{"compound": "Ruddlesden-Popper Sr2TiO4", "system": "under an applied pressure of 8 GPa", "method": "DFT (r2SCAN)", "ΔV/V_0 [%]": -4.965}
{"compound": "ordered Zr0.25Hf0.5Ti0.25S2", "space_group": "C222", "system": "under uniaxial strain of +3% in the [001] direction", "method": "DFT (LDA)", "strain energy [meV/atom]": 5.455, "σ (uniaxial, tension positive) [GPa]": 2.866}
{"compound": "TaVO5", "space_group": "C2/m", "method": "DFT-PBE", "harmonic average of the effective mass of holes over crystal directions [m_0]": 1.117}
{"compound": "Ce2YScO6", "space_group": "P3m1", "method": "DFT-PBEsol", "volume [Å^3/atom]": 13.5}
{"compound": "NbCo2", "space_group": "Fd-3m", "method": "revPBE", "average DOS within approximately ±0.2 eV of the Fermi level [states/eV per atom]": 1.559}
{"compound": "ordered Si0.5Sn0.5", "space_group": "Cm", "system": "+1% equibiaxial strain in (010)", "method": "DFT-PBEsol", "average DOS within approximately ±0.2 eV of the Fermi level [states/eV per atom]": 0.068, "strain energy [meV/atom]": 1.893, "mean in-plane stress σ_∥ (positive = tensile) [GPa]": 1.210}
{"compound": "GePH6F", "system": "nanosheet", "method": "DFT-PBEsol", "remark": "doubtful", "electron affinity (EA) [eV]": 2.95}
{"compound": "TlGaSeTe", "space_group": "P3m1", "method": "PBE+D3(BJ)", "volume [Å^3/atom]": 30.0}
{"compound": "TiW4", "space_group": "Fmmm", "system": "+0.8% equibiaxial strain in (001)", "method": "DFT-PBE", "volume [Å^3/atom]": 16.4}
{"compound": "rutile-type NiF2", "system": "+1.6% biaxial strain in (001), no Poisson relaxation", "method": "DFT (r2SCAN)", "remark": "doubtful", "harmonic average of the effective mass of holes over crystal directions [m_0]": 6.529}
{"compound": "zinc-blende InP", "space_group": "F-43m", "system": "+2% biaxial strain in the (001) plane, other dimensions held", "method": "DFT-PBE", "frequency of the lowest Γ-point optical mode (negative values denote imaginary frequencies) [cm^-1]": 270.8}
{"compound": "rock-salt InN", "space_group": "Fm-3m", "system": "started as rocksalt", "method": "DFT-PBE", "formation energy [eV atom⁻¹]": 0.30, "observed": "InN (P63mc): formation enthalpy = -17 kJ/mol"}
{"compound": "Ga6AsN5", "space_group": "P31m", "system": "+1.2% equibiaxial strain in (0001)", "method": "DFT-PBEsol", "unit cell dimension a [Å]": 5.811, "unit-cell parameter c [Å]": 5.362, "theoretical density [g/cc]": 5.965, "average distance from each atom to its closest neighbor [Å]": 2.000, "min. Ga–1NN distance [Å]": 1.943, "longest Ga–X distance (X = first-shell neighbor) [Å]": 2.066}
{"compound": "Si2CGe", "space_group": "P3m1", "method": "SCAN", "average DOS within approximately ±0.2 eV of the Fermi level [states/eV per atom]": 0.209}
{"compound": "ordered Sn0.125Si0.875", "space_group": "Cm", "method": "GFN1-xTB (tight binding)", "remark": "doubtful: the gap is so narrow that the bands may be crossed or inverted", "calculated direct band gap [eV]": 0.302}
{"compound": "ordered YIn0.5Ga0.5O3", "space_group": "P-6m2", "system": "uniaxial [11-20] strain of +2%, laterally clamped", "method": "DFT-PBEsol", "effective mass of electrons [m_0]": 0.37}
{"compound": "CaGaAlTe4", "space_group": "I222", "method": "MACE-MPA-0 (machine-learned potential)", "frequency of the lowest Γ-point optical mode (negative values denote imaginary frequencies) [cm^-1]": 42.56}
{"compound": "rock-salt LaAs", "method": "revPBE", "remark": "doubtful", "average DOS within approximately ±0.2 eV of the Fermi level [states/eV per atom]": 0.079}
{"compound": "ZrSSe", "system": "nanosheet", "method": "DFT-PBEsol", "remark": "doubtful", "ionisation energy [eV]": 5.75}
{"compound": "LiFeS2", "space_group": "P-3m1", "method": "DFT (LDA)", "volume [Å^3/atom]": 13.4}
{"compound": "hcp Ir", "system": "under an applied pressure of 20 GPa", "method": "DFT (LDA)", "remark": "doubtful", "Fermi velocity averaged over the Fermi surface [10⁵ m/s]": 5.839}
{"compound": "ordered W0.5Mo0.5Se2", "system": "nanosheet, strained +2% along both in-plane axes", "method": "DFT-PBEsol", "harmonic average of the effective mass of holes over crystal directions [m_0]": 0.495, "strain energy [meV/atom]": 10.58, "mean in-plane 2D stress (positive = tensile) [N/m]": 2.722}
{"compound": "wurtzite GaP", "space_group": "P6_3mc", "system": "+3% equibiaxial strain in (0001)", "method": "HSE06@PBE", "calculated direct band gap [eV]": 1.443, "observed": "GaP (wurtzite, P63mc): band gap = 2.13 eV (nanostructure, 4 K)"}
{"compound": "CoPtNi2", "space_group": "C2/m", "method": "optB86b-vdW", "calculated E_g [eV]": 0.00}
{"compound": "In3PAsSb", "space_group": "P3m1", "method": "DFT-PBEsol", "volume [Å^3/atom]": 29.1}
{"compound": "W2CoCu", "space_group": "P4/mmm", "method": "PET-OMat-S (machine-learned potential)", "VRH shear modulus G [GPa]": 80.54, "Hill Young's modulus E_H [GPa]": 216.0, "elastic modulus C11 [GPa]": 438.2, "elastic modulus C12 [GPa]": 103.8, "elastic modulus C13 [GPa]": 181.3, "elastic modulus C33 [GPa]": 259.6}
{"compound": "Na2NiCoAs2", "space_group": "P-4m2", "system": "-0.75% equibiaxial strain in (110)", "method": "DFT-PBE", "volume [Å^3/atom]": 17.9}
{"compound": "EuCo2As2", "space_group": "I4/mmm", "method": "PW91", "remark": "doubtful", "average DOS within approximately ±0.2 eV of the Fermi level [states/eV per atom]": 0.928, "spin polarization ratio near the Fermi energy [%]": 42.43}
{"compound": "Gd2CuAl12", "space_group": "P4/nbm", "method": "PBE+U", "volume [Å^3/atom]": 19.3}
{"compound": "ordered In0.75Ga0.25Sb0.25P0.75", "space_group": "R3m", "system": "-0.5% equibiaxial strain in (0001)", "method": "DFT (LDA)", "remark": "without LO-TO splitting", "highest Γ-point phonon frequency [cm^-1]": 317}
{"compound": "RbBiO2", "space_group": "R-3m", "method": "DFT-PBE", "formation energy [eV atom⁻¹]": -1.20}
{"compound": "anti-CdI2-type Ti2O", "system": "-3% equibiaxial strain in (0001)", "method": "SCAN", "average DOS within approximately ±0.2 eV of the Fermi level [states/eV per atom]": 0.348}